MoTaW2 (P4mm, No. 99) was studied in r2SCAN meta-GGA, where its elastic Debye temperature θD equals 362.5 K.

Within MACE-MPA-0 (machine-learned potential), Cd3Pb (Pm-3m, No. 221) is found to have a volume per atom of 25.6 Å^3/atom.

As measured, unstrained HAlO2 (Pmn21) has a volume of 7.05 Å³/atom (diffraction). Within r2SCAN+rVV10, HAlO2 (Pmn21) (+1.5% biaxial strain in the (001) plane) is found to have a volume per atom of 7.1 Å^3/atom.

When Os (P63/mmc) at ambient pressure is measured, the volume is 13.98 Å³/atom (diffraction). Os (P63/mmc) (at 6 GPa) was studied in r2SCAN meta-GGA, where its volume per atom equals 13.9 Å^3/atom.

Within PET-OMAD-S (machine-learned potential), fluorite-type LuH2 (Fm-3m) is found to have a G_Hill of 98.33 GPa, an E_Hill of 226.9 GPa, a C11 of 236.4 GPa, a C12 of 45.57 GPa, a C44 of 100.3 GPa and a νH of 0.154.

Within SCAN, Al2As2BP (P3m1, No. 156) is found to have an effective mass of electrons of 0.15 mₑ.

Within GGA-PBEsol, In3Pd2 (P-3m1, No. 164) is found to have a volume per atom of 19.6 Å^3/atom.

GeMgN2 (R3m, No. 160) (-0.75% (0001) biaxial strain) was studied in GGA-PBEsol, where its incompressibility equals 146 GPa.

Within GW (G0W0 from PBE), InN3Sc2 (P-3m1, No. 164) is found to have a calculated Eg of 2.02 eV.

Within optB88-vdW, In (Cmce) is found to have a density of states within about 0.2 eV of the Fermi energy of 0.278 states/eV per atom and an average vF of 6.391 10⁵ m/s.

NbAl2Ir (P4/mmm) was studied in PET-MAD-S 1.6 (machine-learned potential), where its C44 equals 105.1 GPa, its νH equals 0.362, its longitudinal sound velocity vl (polycrystalline) equals 5.236 km s⁻¹, its polycrystalline transverse sound velocity equals 2.436 km s⁻¹ and its elastic Debye temperature θD equals 330.6 K.

Within GGA-PBEsol, F3Mg3N (Pm-3m, No. 221) (+1.2% (111) biaxial strain) is found to have a strain energy Es of 2.087 meV atom⁻¹ and a direction-averaged in-plane stress σip (positive for tension) of 3.022 GPa.

Within GGA-PBEsol, Al2Cu3O6Rh (C2/m, No. 12) is found to have a polycrystalline transverse sound velocity of 3.431 km s⁻¹ and an elastic Debye temperature θD of 524.9 K.

TiTaN2 (P-6m2) was studied in GGA-PBEsol, where its orientationally averaged ρλ figure of merit equals 10.86 10⁻¹⁶ Ω m², its resistivity–mean free path product in the basal plane equals 16.61 10⁻¹⁶ Ω m², its c-axis resistivity scaling figure of merit (ρ0λ) equals 6.413 10⁻¹⁶ Ω m², its νH equals 0.265, its longitudinal sound velocity vl (polycrystalline) equals 7.240 km s⁻¹ and its polycrystalline transverse sound velocity equals 4.092 km s⁻¹.

Within DFT-LDA, AlCTi2 MAX phase is found to have a density of states within about 0.2 eV of the Fermi energy of 0.335 states/eV per atom.

matlockite-type FIPb was studied in DFT-LDA, where its effective mass of electrons equals 0.34 mₑ.